First-principles data

1. VB2 (R-3m), +1.6% uniaxial strain along [0001]: HSE06 calculated band gap 0.0 eV; vs observed: unstrained VB2 (P6/mmm): band gap = 0 eV (a metal, no gap)
2. Be₃HgS₂Se₂ (#25): HSE06 calculated band gap 2.4 eV
3. Hg₃PbSeTe₃ (#160): vdW-DF3-opt1 calculated band gap 0.0 eV
4. beryllium monoxide (#136), -1% biaxial strain parallel to (110): evGW@r2SCAN calculated band gap 11.2 eV; vs observed: unstrained BeO (P63mc): band gap = 10.4 eV
5. Ba₅In (#123): HSE06 calculated band gap 0.0 eV
6. Hg₃MgSeTe₃ (#25): MN15 calculated band gap 1.4 eV
7. Al₃Rh₂Ti (#123): HSEsol calculated band gap 0.0 eV
8. AlGa₂N₄Sc (#65), +3% (010) biaxial strain, out-of-plane dimension fixed: HSE06 calculated band gap 1.3 eV
9. Lu5YO9 (P3m1): DD-r2SCANH calculated band gap 6.7 eV
10. antifluorite dimagnesium silicide: TASK calculated band gap 0.8 eV; vs observed: band gap = 0.77 eV (extrapolated to 0 K)
11. GaO₆Y₃ (#36), at a pressure of 4 GPa: DD-r2SCANH+SOC calculated band gap 6.8 eV; vs observed: GaO6Y3 (Cmc21) at ambient pressure: band gap = 5.49 eV (powder, UV-visible absorption)
12. Ir₃Ni₅Ta₄ (#12): BEEF-vdW calculated band gap 0.0 eV
13. TaMoSiC3 (P3m1): HSE06 calculated band gap 0.0 eV
14. Mo₂Se₂Te₄W (#187): r2SCAN+rVV10 calculated band gap 0.6 eV
15. InO₈SbV₂ (#3), at the lattice parameters of BiSbV₂O₈: HSE06 calculated band gap 3.2 eV
16. MgCd3O4 (Cmmm): r2SCANh calculated band gap 1.2 eV
17. 2H-aluminium nitride, under +1.5% shear between [0001] and [11̄00]: PBEsol calculated band gap 4.1 eV; vs observed: unstrained AlN (2H, P63mc): band gap = 6.2 eV (300 K)
18. Ag₂Br₄Pb (#12), -0.75% biaxial strain parallel to (010): PBEsol calculated band gap 2.3 eV
19. BiLaO₆Sc₂ (#146): r2SCAN+D3(BJ)-ATM calculated band gap 3.4 eV
20. Al5PAsSb3 (Imm2): HSE06 calculated band gap 1.6 eV
21. FeC2N2S2 (C2/m), -0.75% uniaxial strain along [100]: HISS (remark: not the ground state) calculated band gap 3.6 eV; vs observed: unstrained FeC2N2S2 (C2/m): band gap = 3.2 eV (powder, diffuse reflectance)
22. AISe (#115), at the lattice parameters of AgGaSe₂: HISS calculated band gap 1.4 eV; vs observed: unstrained AgInSe2 (chalcopyrite, I-42d): band gap = 1.2 eV (direct)
23. AsGa₂Sb (#156), +1.2% uniaxial deformation along [112̄0]: LDA calculated band gap 0.0 eV; vs observed: unstrained GaAs0.5Sb0.5 (alloy, F-43m): band gap = 0.81 eV
24. BAl2N3 (Cc), +1% biaxial strain in the (100) plane: HSE06 calculated band gap 4.2 eV
25. Ge₂Pb₂Si (#8): BLYP calculated band gap 0.0 eV
26. CsI₃Tl₂ (#164): WC calculated band gap 2.3 eV
27. CdCuSb₂ (#38): HISS+SOC calculated band gap 0.0 eV
28. Ag₃CuNb₆ (#38): HSE06 calculated band gap 0.0 eV
29. ReRh₂ (#63), +2% (010) biaxial strain, out-of-plane dimension fixed: HSE06 calculated band gap 0.0 eV
30. CuZnZr (#187), at the lattice parameters of ZrAuCu: PBEsol calculated band gap 0.0 eV
31. MoNi₂ (#191): HSE06 calculated band gap 0.0 eV
32. Ta (Im-3m): LAK calculated band gap 0.0 eV; vs observed: band gap = 0 eV (a metal, no gap)